compound & space group & case & measured & method & remark & result \\
\hline
Nb₂Si₂V (101) & P4/mbm & 12.4 Å thick layer & - & DFT-PBEsol & - & DOS near E_F (about ±0.2 eV) 0.681 states/eV per atom \\
Mo₂NbW₃ & P4/mmm & Mn on the W site (Mn_W) (next to 8 W), 1 out of 12 & - & DFT-r2SCAN & - & DOS near E_F (about ±0.4 eV) 0.499 states/eV per atom; spin polarisation in the vicinity of the Fermi level 12.86 %; net spin magnetic moment per cell 2.876 μB; largest on-site spin moment 3.222 μB \\
CRhTa₂ & R3̄m & neutral Rh vacancy (V_Rh), simulation box of 28 atoms & - & DFT-r2SCAN & - & DOS near E_F (about ±0.4 eV) 0.522 states/eV per atom \\
Al₆CoGe₂ (101̄0) & P6̄2m & 17.2 Å thick layer & - & HISS & - & DOS near E_F (about ±0.2 eV) 0.200 states/eV per atom \\
KAgF6 & R-3m & - & - & DFT (LDA) & - & polycrystalline shear modulus in the Voigt-Reuss-Hill approximation 11.46 GPa; E_VRH 31.39 GPa; elastic stiffness c11 67.04 GPa; elastic stiffness c12 32.39 GPa; elastic stiffness c13 19.37 GPa \\
CdHgS₂ & Pna2₁ & - & - & N12-SX & - & computed largest energy gap near the Fermi level 1.421 eV; computed ε(lowest unoccupied) − ε(highest occupied) 1.421 eV \\
CaGaLaSi & Amm2 & - & - & HSE12s & - & DOS near E_F (about ±0.4 eV) 0.401 states/eV per atom \\
Ni₃Pd (010) & C2/m & 3.9 Å thick layer & - & DFT (LDA) & doubtful: it includes the strain energy of another functional's geometry & surface energy σ 2.9 J/m^2 \\
Au₃InSc₄ (112̄0) & R3̄m & 7.2 Å thick layer & - & DFT-r2SCAN & - & surface energy σ 1.1 J/m^2 \\
SSeSn₂ & Pm & - & - & DFT-PBEsol & - & computed band-gap energy 0.3 eV \\
AuLa₃S₆ (110) & P1̄ & 7.1 Å thick layer & - & EV93 & - & electron affinity (EA) 3.9 eV \\
Sn₂O₃ (ditin trioxide) & R3̄ & nanosheet, 2L & - & r2SCAN+rVV10 & - & computed E_g^dir 3.180 eV \\
WMoSiGe3 & Cm & - & - & DFT-r2SCAN & - & lattice parameter along the a axis 8.737 Å; b lattice parameter 3.291 Å; c-axis lattice parameter 6.592 Å \\
PtSe₆Ta₂ & - & neutral Pt-on-Se antisite (Pt_Se) (site 2 of 3) in a sheet, simulation box of 27 atoms & - & DFT-PBEsol & - & DOS near E_F (about ±0.4 eV) 0.169 states/eV per atom \\
In3Ga21Te10Br2S12 & P3 & far pair & - & r2SCAN+D3(BJ) & - & computed ε(lowest unoccupied) − ε(highest occupied) 0.000 eV \\
Cu₂O₃Sr & Pmmn & Ca on the Sr site (Ca_Sr), 1 out of 8 & - & r2SCAN+D4 & - & DOS near E_F (about ±0.4 eV) 0.298 states/eV per atom \\
Cd₂InLiTe₄ & I4̄2m & Si on the In site (Si_In), 1 out of 4 & - & DFT-PBEsol & doubtful: the moment doesn't fit the electron count, so bands are partly filled on this k-mesh & net spin magnetic moment per cell 0.502 μB; largest on-site spin moment 0.082 μB \\
Sc9Bi3C2N & P-3m1 & - & - & r2SCAN+SOC & - & atomic volume 19 Å³/atom \\
Ir2Co3Ag & Pmm2 & - & - & DFT-r2SCAN & - & magnetization M 1.0 Bohr magnetons per atom \\
Sc2Pt2Ga3Al & Cm & neutral Sc-on-Pt antisite (next to 1 Al, 5 Ga and 3 Sc), 32-atom cell, from the pure elements & - & DFT-PBEsol & - & energy of formation 3.4 eV \\
CsSnSe3 & P-1 & (100) surface, 17.7 Å film & - & DFT-PBEsol & - & electron affinity (EA) 4.0 eV \\
Mg2AuAg & Fm-3m & (110) surface, 13.9 Å film & - & DFT-HSE06 & - & DOS near E_F (about ±0.2 eV) 0.286 states/eV per atom \\
La₃Sb₅Ti & P6₃/mcm & - & a = 9.532 Å (295 K, powder X-ray diffraction) & DFT-r2SCAN & - & lattice parameter along the a axis 9.605 Å; c-axis lattice parameter 6.333 Å \\
wurtzite gallium monoarsenide & - & Mo on the Ga site (Mo_Ga), 1 out of 18 & - & DFT-HSE06 & doubtful: the run may have ended in a false, metastable or unconverged electronic or spin state & computed ε(lowest unoccupied) − ε(highest occupied) 0.000 eV \\